DFT (r2SCAN) run on AgCu₃Cl₄ (I-42m, tetragonal) finished: computed E_g (direct) = 0.76 eV
DFT (r2SCAN) run on Mg₃Ga₁₂As₁₄ (P3m1, trigonal) finished: computed E_g (direct) = 0.46 eV
hybrid DFT (HSE06) run on MoTeSe (P321, trigonal) finished: computed E_g (direct) = 1.26 eV
hybrid DFT (HSE06) run on ThAl4C4 (P-3m1) finished: computed E_g (direct) = 0.98 eV, computed fundamental gap including spin–orbit effects = 0.34 eV
hybrid DFT (HSE06) run on Li₂MgGeS₄ (I-4, tetragonal) finished: computed E_g (direct) = 4.17 eV
hybrid DFT (HSE06) run on Cu₃Sc₂AlO₆ (R-3c, rhombohedral) finished: computed E_g (direct) = 3.76 eV
hybrid DFT (HSE06) run on Hf₃W₅Se₁₀Cl₆F₆ (Amm2, orthorhombic) finished: computed E_g (direct) = 1.42 eV, computed fundamental gap including spin–orbit effects = 0.89 eV
hybrid DFT (HSE06) run on Si₂₀S₃₉ (P1, triclinic) finished: computed E_g (direct) = 3.30 eV
hybrid DFT (HSE06) run on SbO2F (C2/c) finished: computed E_g (direct) = 3.48 eV, computed fundamental gap including spin–orbit effects = 3.31 eV
hybrid DFT (HSE06) run on InSe (P-3m1, trigonal) finished: computed E_g (direct) = 0.99 eV, computed fundamental gap including spin–orbit effects = 0.96 eV [measured: InSe (layered): smallest direct gap 1.42 eV (optical); InSe (phase not stated): band gap 1.3 eV (300 K)]
hybrid DFT (HSE06) run on Ag2MgSn2Cl8 (C2/m) finished: computed E_g (direct) = 4.25 eV
hybrid DFT (HSE06) run on ordered Ga₀.₅Al₁.₅O₃ (Cm, monoclinic) finished: computed E_g (direct) = 5.88 eV, computed fundamental gap including spin–orbit effects = 5.71 eV [measured: Ga0.5Al1.5O3 (alloy, R-3c): band gap 7.88 eV (film, XPS energy-loss onset)]
hybrid DFT (HSE06) run on TcBTeO₈ (C222₁, orthorhombic) finished: computed E_g (direct) = 1.15 eV, computed fundamental gap including spin–orbit effects = 1.15 eV
r2SCAN+U+rVV10 run on Ti₂SnMo(PO₄)₆ (R3, rhombohedral) finished: computed E_g (direct) = 2.33 eV
DFT (r2SCAN) run on Ag2InAlO4 (P-3m1) finished: computed E_g (direct) = 1.99 eV
hybrid DFT (HSE06) run on MgCrO₄ (C2/m, monoclinic) finished: computed E_g (direct) = 3.78 eV